DFT results

When Se (P3221) is measured, a = 4.366, c = 4.954 Å (γ, A8, 298 K) and the density is 4810 kg/m³ (grey). t-selenium was studied in r²SCAN+D3(BJ), where its lattice parameter c equals 5.021 angstrom, its crystal density equals 4.854 g cm⁻³, its mean nearest-neighbor separation equals 2.384 angstrom and its smallest separation between any selenium atom and another atom equals 2.384 angstrom.
Within DFT-PBEsol, trigonal Pt$_2$NiCu$_3$ (P$\bar{3}$m1, trigonal) (remark: doubtful: it includes the strain energy of another functional's geometry) is found to have a formation enthalpy of -0.03 eV/atom.
Within optB86b-vdW, perovskite-type Mn$_4$C (Pm$\bar{3}$m, cubic) ((111)-plane biaxial strain: -1%) (remark: doubtful) is found to have a cell volume per atom of 10.4 Å³ per atom.
Within DFT-PBEsol, TiNbRu2 (Fm-3m) (at 10 GPa) is found to have a cell volume per atom of 14.3 Å³ per atom.
Measurements on VMoO5 (P4/n) find an ordered moment of 0.41 μB (for V, 2 K, neutron powder diffraction). Within vdW-DF-C09, orthorhombic vanadyl molybdate (VMoO$_5$) (Amm2, orthorhombic) is found to have a mean density of states in a window of roughly ±0.2 eV centred on E$_F$ of 0.399 states/eV per atom, a spin polarization P close to the Fermi level of 56.35 % and a maximum site-projected spin moment of 0.369 μ_B.
α-molybdenum diboride ((0001)-plane biaxial strain: -2%) was studied in BLYP, where its lowest optical phonon frequency at Γ (imaginary shown as negative) equals 249.8 cm^-1.
MgZn5O6 (P3m1) (-3% uniaxial strain along [1-100]) was studied in DFT-PBEsol, where its strain-induced change in total energy equals 3.991 meV atom⁻¹ and its uniaxial stress (tension positive) equals -3.355 GPa.
chalcopyrite ZnGeP2 (I-42d) was studied in DFT-PBEsol, where its electron band mass equals 0.36 m_0.
A sheet of Ga2TeSe was studied in hybrid DFT (HSE06), where its theoretical E$_g$ (direct) equals 2.502 eV.
Within DFT (r2SCAN), Li2CrO3 (Cc) is found to have a total magnetic moment per atom of 0.33 Bohr magnetons per atom.
Within DFT-PBEsol, trigonal ordered In$_{0.25}$Al$_{0.75}$P (P3m1, trigonal) ((11$\bar{2}$0)-plane biaxial strain: +3%) is found to have an electron band mass of 0.38 m_0.
Within DFT-PBE, rhombohedral TiCoAl$_2$ (R$\bar{3}$m, rhombohedral) is found to have a cell volume per atom of 14.6 Å³ per atom.
Within MACE-MPA-0 (machine-learned potential), Hf3NbO8 (I-42m) (-1% uniaxial strain along [001]) is found to have a strain-induced change in total energy of 1.029 meV atom⁻¹ and a uniaxial stress (tension positive) of -3.023 GPa.
Measurements on MgWO4 (P2/c) find a formation enthalpy of -345.2 kcal/mol (298 K). Within DFT (r2SCAN), tetragonal magnesium tungstate (MgWO$_4$) (I4$_1$/amd, tetragonal) is found to have a formation enthalpy of -2.52 eV/atom.
cubic Pt$_3$Cd (Pm$\bar{3}$m, cubic) was studied in SCAN, where its cell volume per atom equals 15.6 Å³ per atom.
monoclinic ordered Si$_{0.25}$Ge$_{0.75}$O$_2$ (C2, monoclinic) (-1% [010] uniaxial strain) was studied in GLLB-SC, where its theoretical bandgap energy equals 6.90 eV.